DFT results

Compound	Space group	System	Method	Remark	Result	lab value
LaYO2H2	P-4m2	1 + 1 superlattice	SG4	-	mean electronic relative permittivity 5.018; long-wavelength refractive index (mean over directions) 2.240; birefringence (extraordinary less ordinary index) 0.000	-
TiAg3	P6_3/mmc	+2% biaxial strain in the (0001) plane	EAM (force field)	without LO-TO splitting	top optical phonon 214 cm-1	-
o-HfO2	Pca2_1	-0.5% uniaxial strain along [100]	PET-OMAD-S (machine-learned potential)	-	volume 11 Å³/atom	unstrained HfO2 (P21/c): volume 11.53 Å³/atom (diffraction)
CdSe	P4_2/mnm	-	r2SCAN	without LO-TO splitting	top optical phonon 192 cm-1	-
Pt3Si2	P-3m1	on the lattice of Ir3Si2	SCAN	-	density of states within about 0.2 eV of the Fermi level 0.547 states/eV per atom	-
GaAsS4	I-4	-	PET-MAD-S 1.6+D3(BJ) (machine-learned potential)	-	bulk modulus 26 GPa	-
ScZnAlO4	R3m	-	HSE06+BSE	-	binding energy of the lowest direct exciton 0.618 eV; energy of the lowest bright exciton 4.482 eV; refractive index at 589 nm with excitons 1.943	-
TaCu2Al3	P4/mmm	on the lattice of TaCu2Zn3	PBEsol	-	resistivity from phonons at 300 K (in the basal plane) 19.95 μΩ cm; resistivity from phonons at 300 K (along c) 23.00 μΩ cm; electron-phonon coupling constant λ 0.536; electrons' mean free path at 300 K 7.197 nm	-
VPd2Au	P4/mmm	-	SevenNet-l3i5 (machine-learned potential)	-	energy of formation -0.2 eV/atom	-
Ta2NbWRu2	Cmmm	at 20 GPa	r2SCAN	-	volume 15 Å³/atom	-
Al4SbPBi2	I-4	-	r2SCAN	-	volume 28 Å³/atom	-
argyrodite Li6PO5Cl	-	-	PBEsol	-	energy of formation -2.2 eV/atom	-
LuAuOSe	Cmme	-	PBEsol	doubtful	hole mass (harmonic mean over directions) 0.231 m_e	-
Hg3SSeTe	Imm2	on the lattice of Cd3SSeTe	r2SCAN	-	mean distance to the nearest neighbour 2.647 Å; mean distance from the Hg site to its 4 nearest neighbours 2.682 Å	-
Zn2SnSe4	I-4	-	rVV10	-	energy of formation -0.5 eV/atom	-
TiRuNi2	P4/mmm	-	PBEsol	-	volume 12 Å³/atom	-
MgPt5P	P4/mmm	-	LDA	-	calculated band gap 0.0 eV	-
PbSnO3	R-3	at 3 GPa	r2SCAN	-	calculated band gap 3.2 eV	PbSnO3 (Fd-3m) at ambient pressure: band gap 2.8 eV (powder, UV-vis diffuse reflectance)
ZrGeO4	Cmmm	-	r2SCAN0	-	calculated smallest direct gap 4.275 eV	-
LuSc3C2Cl4	Pm	-	HSE06+D3(BJ)	-	hole mass (harmonic mean over directions) 0.921 m_e; shear modulus (Hill average) 33.91 GPa; Young's modulus (Hill average) 84.24 GPa; highest zone-centre vibration of the computed cell 621.5 cm⁻¹; energy of mixing from Lu2CCl2 and Sc2CCl2 in the R-3m structure 8.852 meV/atom; Poisson's ratio (Hill average) 0.242	-
SrIrCuZn	R3m	-1% uniaxial strain along [1-100]	HSE06	without LO-TO splitting	top optical phonon 237 cm-1	-
Ca2AsPS6	R3	-	rev-vdW-DF2	-	lowest optical phonon at the zone centre (negative if imaginary) 42.87 cm⁻¹	-
ordered GaAs0.5Sb0.5	P3m1	at 8 GPa	r2SCAN	-	volume 23 Å³/atom	-
Bi6WO12	R-3	-	r2SCAN	-	hole mass (harmonic mean over directions) 1.054 m_e	-
Ti4Pt4Ge3Si	Pmm2	-	PET-OMat-S (machine-learned potential)	-	bulk modulus 156 GPa	-
CaAuGaAl2	I4mm	-	SCAN+rVV10	-	density of states within about 0.2 eV of the Fermi level 0.308 states/eV per atom	-
Y2ZrN3	I4/mmm	-	HSE06	without LO-TO splitting	top optical phonon 561 cm-1	-
ZnAg6Al	P-6m2	on the lattice of MgAg6Al	LDA	-	density of states within about 0.2 eV of the Fermi level 0.324 states/eV per atom	-
LaMo2B2N	I4/mmm	-	r2SCAN-L	-	calculated band gap 0.0 eV	-
AgMg2AlSe4	I-42m	-	PBEsol	-	volume 25 Å³/atom	-
InGa3P3Sb	P3m1	+1.6% biaxial strain in the (11-20) plane	r2SCAN	-	volume 24 Å³/atom	-
Co2C	Pnnm	-1.2% uniaxial strain along [100]	MACE-MPA-0 (machine-learned potential)	-	energy relative to the unstrained cell 0.653 meV/atom; uniaxial stress, positive in tension -1.959 GPa	-